{"formula": "beta-GaSe", "case": "sheet, 1 monolayer", "xc": "LDA", "computed E_g (direct) [eV]": 2.278, "expt.": "bulk GaSe (P63/mmc): smallest direct gap = 1.97 eV (powder, diffuse reflectance)"}
{"formula": "Cs2O", "sg": "Fm-3m, #225", "xc": "PBEsol", "effective mass of electrons [m0]": 0.33}
{"formula": "NbW2MoS8", "sg": "Pmm2, #25", "xc": "r2SCAN+SOC", "DOS within ~0.4 eV of E_F [states/eV per atom]": 0.209}
{"formula": "W3MoS6Se2", "sg": "Cm, #8", "case": "sheet, 2L", "xc": "HSE06@PBE", "computed energy band gap [eV]": 1.70}
{"formula": "Sc5InN6", "sg": "C2/m", "case": "(100) surface, 6.8 Å film", "xc": "r2SCAN", "E_vac − E_CBM [eV]": 2.65}
{"formula": "CoNiBr4", "sg": "P2/m, #10", "xc": "rev-vdW-DF2", "V/N [Å3/atom]": 23.2}
{"formula": "Pb6S5Se(110) surface", "sg": "P2/m, #10", "case": "slab thickness = 7.4 Å", "xc": "PBE", "surface energy [J m-2]": 0.32}
{"formula": "Pt2Ga3", "sg": "P-3m1", "case": "Cd substituting for Ga (6-fold site), 3.7% Cd", "xc": "r2SCAN", "unit-cell edge length a [Å]": 4.273, "cell parameter along the c axis [Å]": 5.220, "average distance from the impurity site to the 6 nearest atoms [Å]": 2.730, "atomic volume change ΔΩ/Ω_0 [%]": 0.819}
{"formula": "Zn2SSe", "sg": "R3m, #160", "case": "neutral Zn-site vacancy (next to 3 S and 1 Se), supercell size: 28 atoms, reference: pure elements", "xc": "PBEsol", "formation energy E_f [eV]": 3.58}
{"formula": "TiNbSi4(010) surface", "sg": "Amm2, #38", "case": "slab thickness = 7.0 Å", "xc": "PBEsol", "surface energy [J m-2]": 2.06}
{"formula": "Ba4F4ICl3", "sg": "I4mm, #107", "xc": "PBEsol", "enthalpy of formation [eV per atom]": -3.22}
{"formula": "MgHfO3", "sg": "R3c", "case": "neutral O vacancy, 40-atom cell, from the pure elements", "xc": "MACE-MPA-0 (machine-learned potential)", "formation energy E_f [eV]": 7.12}